{"compound": "AgAlGeO4", "space_group": "I-4", "system": "I-4 order with 100% unlike pairs", "method": "HSE06", "lattice parameter along the a axis [Å]": 5.076, "cell parameter along the c axis [Å]": 7.882, "density [g/cc]": 4.440, "mean distance to the closest neighbouring atom [Å]": 1.842}
{"compound": "YRu4Si6", "space_group": "I-42m", "method": "r2SCAN", "lattice parameter along the a axis [Å]": 6.325, "cell parameter along the c axis [Å]": 8.840, "density [g/cc]": 6.215, "mean distance to the closest neighbouring atom [Å]": 2.395}
{"compound": "trigonal Cr2TiW2N5", "space_group": "P3m1", "system": "10% unlike-species pairs, P3m1 ordering", "method": "PBEsol", "lattice parameter along the a axis [Å]": 2.798, "cell parameter along the c axis [Å]": 13.50, "density [g/cc]": 10.69, "mean distance to the closest neighbouring atom [Å]": 2.086}
{"compound": "tetragonal CuGaSnSe4", "space_group": "I-4", "system": "-2% equibiaxial strain in (001)", "method": "HSE06", "lattice parameter along the a axis [Å]": 5.543, "cell parameter along the c axis [Å]": 11.32, "density [g/cc]": 5.421, "mean distance to the closest neighbouring atom [Å]": 2.441, "d_min(Cu–first shell) [Å]": 2.440, "distance from Cu to its farthest first-shell neighbor [Å]": 2.440, "expt.": "unstrained CuGaSnSe4 (tetragonal): density = 5.42 g/cm³ (calculated from X-ray cell)"}
{"compound": "Co6Cu", "space_group": "C2/m", "method": "r2SCAN", "lattice parameter along the a axis [Å]": 8.267, "unit-cell edge length b [Å]": 2.487, "cell parameter along the c axis [Å]": 7.466, "density [g/cc]": 9.073, "mean distance to the closest neighbouring atom [Å]": 2.466, "β (conventional cell) [deg]": 95.76}
{"compound": "Hf3Zr3GeSi2", "space_group": "P-62m", "method": "r2SCAN", "lattice parameter along the a axis [Å]": 7.382, "cell parameter along the c axis [Å]": 3.732, "density [g/cc]": 8.844, "mean distance to the closest neighbouring atom [Å]": 2.779, "d_min(Si–first shell) [Å]": 2.766, "distance from Si to its farthest first-shell neighbor [Å]": 2.916}
{"compound": "BaSrNb4O12", "space_group": "P2/m", "system": "+2.4% biaxial strain in the (100) plane", "method": "r2SCAN", "lattice parameter along the a axis [Å]": 5.868, "unit-cell edge length b [Å]": 3.966, "cell parameter along the c axis [Å]": 10.75, "density [g/cc]": 5.233, "mean distance to the closest neighbouring atom [Å]": 1.994, "d_min(Nb–first shell) [Å]": 1.876}
{"compound": "tetragonal Sc6Pd2Ga3Sn", "space_group": "I4mm", "method": "r2SCAN", "lattice parameter along the a axis [Å]": 4.623, "cell parameter along the c axis [Å]": 21.53, "density [g/cc]": 5.851, "mean distance to the closest neighbouring atom [Å]": 2.881}
{"compound": "InTe", "space_group": "Pm-3m", "method": "r2SCAN", "lattice parameter along the a axis [Å]": 3.860, "density [g/cc]": 6.999, "mean distance to the closest neighbouring atom [Å]": 3.343, "expt.": "InTe (I4/mcm): density = 6.29 g/cm³ (298 K)"}
{"compound": "RuNi2Cu3", "space_group": "Pm", "system": "-1% biaxial strain in the (010) plane", "method": "r2SCAN", "lattice parameter along the a axis [Å]": 4.351, "unit-cell edge length b [Å]": 2.545, "cell parameter along the c axis [Å]": 6.164, "density [g/cc]": 9.956, "mean distance to the closest neighbouring atom [Å]": 2.468, "d_min(Ni–first shell) [Å]": 2.463}
{"compound": "Ta7Co6 μ phase", "system": "under 3 GPa pressure", "method": "r2SCAN", "lattice parameter along the a axis [Å]": 4.915, "cell parameter along the c axis [Å]": 25.94, "density [g/cc]": 14.88, "mean distance to the closest neighbouring atom [Å]": 2.529, "d_min(Co–first shell) [Å]": 2.400, "distance from Co to its farthest first-shell neighbor [Å]": 2.993}
{"compound": "triclinic C10H14N4NiO10", "space_group": "P-1", "system": "under 2 GPa pressure", "method": "rVV10", "lattice parameter along the a axis [Å]": 6.507, "unit-cell edge length b [Å]": 6.651, "cell parameter along the c axis [Å]": 8.394, "density [g/cc]": 2.046, "mean distance to the closest neighbouring atom [Å]": 1.159, "d_min(C–first shell) [Å]": 1.085, "expt.": "C10H14N4NiO10 (P-1): a = 6.289, b = 8.31, c = 8.462 Å (296 K, X-ray diffraction, on the paper's own axes)"}
{"compound": "tetragonal GdMnSi", "space_group": "P4/nmm", "method": "PBEsol", "lattice parameter along the a axis [Å]": 3.905, "cell parameter along the c axis [Å]": 7.056, "density [g/cc]": 7.418, "mean distance to the closest neighbouring atom [Å]": 2.569, "d_min(Si–first shell) [Å]": 2.395, "distance from Si to its farthest first-shell neighbor [Å]": 2.395, "expt.": "a = 4.009, c = 7.183 Å (powder X-ray diffraction)"}
{"compound": "rhombohedral In3Ga4Sb3As4", "space_group": "R3m", "system": "under 3 GPa pressure", "method": "r2SCAN", "lattice parameter along the a axis [Å]": 4.213, "cell parameter along the c axis [Å]": 72.59, "density [g/cc]": 5.751, "mean distance to the closest neighbouring atom [Å]": 2.531, "d_min(In–first shell) [Å]": 2.589, "distance from In to its farthest first-shell neighbor [Å]": 2.793}
{"compound": "rhombohedral TiSnPtS6", "space_group": "R3", "method": "HSE06+D3", "lattice parameter along the a axis [Å]": 6.094, "cell parameter along the c axis [Å]": 17.67, "density [g/cc]": 4.857, "mean distance to the closest neighbouring atom [Å]": 2.404, "d_min(Sn–first shell) [Å]": 2.534, "distance from Sn to its farthest first-shell neighbor [Å]": 2.546}
{"compound": "monoclinic ordered HfZr0.25Ti0.75O", "space_group": "Cm", "system": "+0.8% equibiaxial strain in (010)", "method": "r2SCAN", "lattice parameter along the a axis [Å]": 10.18, "unit-cell edge length b [Å]": 6.226, "cell parameter along the c axis [Å]": 7.434, "density [g/cc]": 9.754, "mean distance to the closest neighbouring atom [Å]": 2.233, "d_min(O–first shell) [Å]": 2.164}
{"compound": "tetragonal TiV5W2", "space_group": "I4/mmm", "method": "r2SCAN", "lattice parameter along the a axis [Å]": 6.117, "cell parameter along the c axis [Å]": 6.111, "density [g/cc]": 9.735, "mean distance to the closest neighbouring atom [Å]": 2.648}
{"compound": "monoclinic ordered IrSnSe0.5S0.5", "space_group": "Pc", "system": "+1.2% equibiaxial strain in (010)", "method": "HSE06", "lattice parameter along the a axis [Å]": 6.385, "unit-cell edge length b [Å]": 6.226, "cell parameter along the c axis [Å]": 6.412, "density [g/cc]": 10.32, "mean distance to the closest neighbouring atom [Å]": 2.469, "d_min(S–first shell) [Å]": 2.353}
{"compound": "monoclinic PtPd2Cu6", "space_group": "C2/m", "method": "PBEsol", "lattice parameter along the a axis [Å]": 8.252, "unit-cell edge length b [Å]": 3.720, "cell parameter along the c axis [Å]": 7.786, "density [g/cc]": 11.59, "mean distance to the closest neighbouring atom [Å]": 2.563, "β (conventional cell) [deg]": 108.9}
{"compound": "CaLaAuSSe2", "space_group": "Cmcm", "method": "r2SCAN", "lattice parameter along the a axis [Å]": 4.129, "unit-cell edge length b [Å]": 13.40, "cell parameter along the c axis [Å]": 10.82, "density [g/cc]": 6.274, "mean distance to the closest neighbouring atom [Å]": 2.711, "d_min(Au–first shell) [Å]": 2.581}
{"compound": "tetragonal Au8In", "space_group": "I4/mmm", "system": "uniaxially strained by -1.5% along [110]", "method": "r2SCAN", "lattice parameter along the a axis [Å]": 8.743, "cell parameter along the c axis [Å]": 4.221, "density [g/cc]": 17.40, "mean distance to the closest neighbouring atom [Å]": 2.913, "d_min(In–first shell) [Å]": 2.916, "distance from In to its farthest first-shell neighbor [Å]": 2.968}
{"compound": "tialite (Al2TiO5)", "system": "uniaxially strained by +2% along [001]", "method": "r2SCAN", "lattice parameter along the a axis [Å]": 3.566, "unit-cell edge length b [Å]": 9.336, "cell parameter along the c axis [Å]": 9.858, "density [g/cc]": 3.680, "mean distance to the closest neighbouring atom [Å]": 1.847, "d_min(O–first shell) [Å]": 1.827, "expt.": "Al2TiO5 (pseudobrookite, Cmcm): a = 3.6 Å (Cmcm setting, single-crystal X-ray diffraction, on the paper's own axes); unstrained Al2TiO5 (Cmcm): density = 3.73 g/cm³ (theoretical (X-ray) density)"}
{"compound": "Fe2CoPt2Ni3", "space_group": "Pmmm", "system": "at 16 GPa", "method": "r2SCAN", "lattice parameter along the a axis [Å]": 3.561, "unit-cell edge length b [Å]": 3.627, "cell parameter along the c axis [Å]": 7.145, "density [g/cc]": 13.26, "mean distance to the closest neighbouring atom [Å]": 2.519, "d_min(Co–first shell) [Å]": 2.516}
{"compound": "RhAu8", "space_group": "I4/mmm", "system": "-1.5% uniaxial strain along [001]", "method": "r2SCAN", "lattice parameter along the a axis [Å]": 8.695, "cell parameter along the c axis [Å]": 4.073, "density [g/cc]": 18.10, "mean distance to the closest neighbouring atom [Å]": 2.861, "d_min(Rh–first shell) [Å]": 2.864, "distance from Rh to its farthest first-shell neighbor [Å]": 2.873}